{"compound": "Tm₂SnTe", "space_group": "I4₁/amd", "method": "HSE06", "remark": "4f levels left out", "calculated band-gap energy [eV]": 0.00}
{"compound": "Sc₂Ni₃IrSi₄", "space_group": "P4mm", "method": "r²SCAN", "bulk modulus B_0 [GPa]": 165}
{"compound": "SnGe2Si", "space_group": "I-42d", "system": "(211) surface", "method": "PBEsol", "remark": "may be polar", "γ_surf [J/m2]": 1.00}
{"compound": "Ruddlesden–Popper Ba₃Sn₂O₇", "method": "r²SCAN", "bulk modulus B_0 [GPa]": 125}
{"compound": "Tc₅Co₆Al", "space_group": "Cmmm", "method": "r²SCAN", "heat of formation [eV per atom]": 0.05}
{"compound": "Sc₂ZrN", "space_group": "Immm", "system": "(105)-oriented surface", "method": "r²SCAN", "γ_surf [J/m2]": 1.48}
{"compound": "MgAg₂Cd₂", "space_group": "C2/m", "method": "r²SCAN", "heat of formation [eV per atom]": -0.11}
{"compound": "PmNiSi₃", "space_group": "I4mm", "method": "r²SCAN", "crystal density [g/cc]": 5.88, "E_compound − E_competing phases [meV/atom]": 59, "DOS at E_F [per eV per atom]": 0.24}
{"compound": "CuMg₂GaSe₄", "space_group": "I4̄2m", "method": "r2SCAN+rVV10", "bulk modulus B_0 [GPa]": 60}
{"compound": "La2SnO5", "space_group": "Pnma", "method": "r²SCAN", "weighted surface energy γ̄ (Wulff shape) [J/m2]": 0.91, "area fraction of the dominant facet family in the Wulff shape [%]": 53, "flatness of the Wulff construction": 1.2, "degree of elongation of the equilibrium particle shape": 1.22, "sphericity of the Wulff shape": 0.88, "formation energy of a 5 nm nanoparticle [eV per atom]": -2.910}
{"compound": "eta-MgZn₂", "method": "r²SCAN", "heat of formation [eV per atom]": -0.17, "observed": "formation enthalpy = -32.7 kJ/mol (298 K, tin solution calorimetry)"}
{"compound": "defect chalcopyrite ZnGa2Te4", "space_group": "I-4", "system": "neutral Te vacancy", "method": "r2SCAN+rVV10", "change in net magnetic moment per vacancy [μB]": 0.00}
{"compound": "erbium selenite (Er₂(SeO₃)₃)", "space_group": "P1̄", "method": "r²SCAN", "average volume per atom [Å³/atom]": 14.9, "observed": "volume = 14.99 Å³/atom (diffraction)"}
{"compound": "La7Cu16ZrO32", "space_group": "P1", "method": "r2SCANh", "remark": "the magnetic order is undecided", "net magnetization [μB/atom]": 0.05}
{"compound": "La₃Cd", "space_group": "Pm3̄m", "method": "r²SCAN", "heat of formation [eV per atom]": -0.16}
{"compound": "Bi16CdNi7O48", "space_group": "C2/m", "method": "r2SCAN+U", "remark": "the magnetic order is undecided", "maximum local magnetic moment [μB]": 1.69, "magnetisation μ_0M [T]": 0.02, "unsigned degree of spin polarisation at E_F [%]": 76, "energy advantage of parallel spin alignment over the best alternative arrangement [meV per magnetic atom]": -10}
{"compound": "CsCl-type ScPd", "method": "r2SCAN+rVV10", "modulus of rigidity [GPa]": 42, "Young's modulus (Y) [GPa]": 113}
{"compound": "TaNb₂W₈", "space_group": "C2/m", "method": "r²SCAN", "crystal density [g/cc]": 16.95, "E_compound − E_competing phases [meV/atom]": 13, "cohesive energy per atom [eV per atom]": 7.75, "DOS at E_F [per eV per atom]": 0.37}
{"compound": "Mg8ZnN6", "space_group": "P63/mcm", "method": "HSE06", "heat of formation [eV per atom]": -0.65}
{"compound": "nickel tellurite (NiTeO₃)", "space_group": "Pnma", "method": "r2SCAN+U+rVV10", "crystal density [g/cc]": 6.74, "E_compound − E_competing phases [meV/atom]": 25}
{"compound": "Pd₇Se₂", "space_group": "P2₁/c", "method": "r²SCAN", "modulus of rigidity [GPa]": 33, "Young's modulus (Y) [GPa]": 92}
{"compound": "Hf5Pb3B", "space_group": "P63/mcm", "system": "(10-10) surface", "method": "r²SCAN", "molecular H₂O adsorption energy (DFT, r2SCAN) [eV]": -0.96}
{"compound": "Al₂Sn(BO₃)₂F₂", "space_group": "I4₁/amd", "system": "(211)-oriented surface", "method": "r²SCAN", "γ_surf [J/m2]": 0.92}
{"compound": "α-niobium dioxide", "method": "r2SCAN+rVV10", "crystal density [g/cc]": 5.92, "E_compound − E_competing phases [meV/atom]": -37, "cohesive energy per atom [eV per atom]": 6.99, "observed": "density = 5.9 g/cm³ (tetragonal, theoretical density), cohesive energy = 6.9272 eV per atom (tetragonal, 0 K)"}